Formula  Space group  System  Method  Remark  Result  experiment
monoclinic Cu2SiS3  #9  +1.5% biaxial strain in the (001) plane  PBEsol+D3(BJ)  -  theoretical minimum direct energy gap 1.057 eV  unstrained Cu2SiS3 (Cc): band gap = 2.56 eV (powder)
ordered VI0.25Br1.75  #156  -  MACE-MPA-0+D3(BJ) (machine-learned potential)  not the ground state  enthalpy of formation -1.0 eV per atom  -
Hf4SiP  I422  -  HSE06 hybrid DFT  -  near-Fermi-level density of states (DOS, window half-width ≈ 0.2 eV) 0.307 states/eV per atom  -
RuLaSrBaO6  #146  +3% uniaxial strain along [11-20], other dimensions held  HSE06 hybrid DFT  not the ground state  theoretical band gap 2.3 eV  -
Cu2HgTe2  Pmmn  -  r2SCAN meta-GGA  -  atomic volume 22 A^3/atom  -
C49 HfGe2  -  +2% uniaxial strain along [001]  HSE03+SOC  -  theoretical band gap 0.0 eV  unstrained HfGe2 (Cmcm): band gap = 0 eV (a metal, no gap)
ScSrBaAsO6  #216  -  r2SCAN meta-GGA  without LO-TO splitting  highest phonon wavenumber at q = 0 (without LO–TO splitting) 761 1/cm  -
ScCaTeSe  #160  -  r2SCAN meta-GGA  -  ρ_ab (phonon-limited, 300 K) 38.58 μΩ cm; phonon-induced electrical resistivity in the c direction at 300 K 63.88 μΩ cm; EPC constant λ 0.394; conduction-electron mean free path at 300 K 4.632 nm  -
Ag3AlGa2S6  P31m  -  PET-OMat-S (machine-learned potential)  -  enthalpy of formation -0.5 eV per atom  -
ZnSn2PbS4  #8  -  r2SCAN+SOC  -  enthalpy of formation -0.6 eV per atom  -
Zn2CaPI3  #6  -  PET-OMAD-S+D3(BJ) (machine-learned potential)  -  shear modulus (VRH average) 9.87 GPa; aggregate Young's modulus Y (VRH) 26.09 GPa; VRH Poisson's ratio 0.322; v_L (polycrystal) 2.807 km/s; transverse acoustic velocity v_T in polycrystalline form 1.438 km/s; θ_D from elastic constants 156.2 K  -
MnRh2Al3  P4/mmm  on the lattice of MnCo2Al3  r2SCAN+SOC  -  theoretical band gap 0.0 eV  -
Pb2RuMgO6  #12  -  MACE-MPA-0 (machine-learned potential)  -  lowest ω_opt(Γ) (< 0 if imaginary) 47.15 1/cm  -
LuSbO4  #12  -  optB88-vdW  doubtful: it includes the strain energy of another functional's geometry  enthalpy of formation -2.5 eV per atom  -
B2NP  #122  at 1.5 GPa  r2SCAN meta-GGA  -  volume change -0.607 %  -
AlB2-type CaSi2  P6/mmm  -  DFT (PBEsol)  -  atomic volume 20 A^3/atom  CaSi2 (P-3m1): volume = 22.25 Å³/atom (diffraction)
Ca6SiGeO2  #225  -  DFT (PBEsol)  doubtful: the cell and its end members may not have kept one structure  enthalpy of mixing ΔH_mix from the Pm-3m end members Ca3GeO and Ca3SiO 0.024 meV/atom  -
NiTi2B2  #127  -  optB86b-vdW  -  atomic volume 10 A^3/atom  -
hcp Ni  #194  +3% shear strain between [1-100] and [11-20]  r2SCAN meta-GGA  -  magnetization M 0.7 μ_B/atom  unstrained Ni (Fm-3m): saturation moment per atom = 0.6 μB (bulk value)
BeLiKTe2  #156  -  SCAN0  -  atomic volume 27 A^3/atom  -
Cd3S2Te  #156  -  Stillinger-Weber (force field)  -  atomic volume 28 A^3/atom  -
Al2Ga3N4Sb  #8  -  DFT (PBEsol)  -  theoretical band gap 0.0 eV  -
AlPS4  #82  +1.5% biaxial strain in the (001) plane, other dimensions held  B1WC  -  theoretical minimum direct energy gap 3.805 eV  -
Tl2Li3Br5  #12  -  HSE06 hybrid DFT  -  theoretical minimum direct energy gap 4.263 eV  -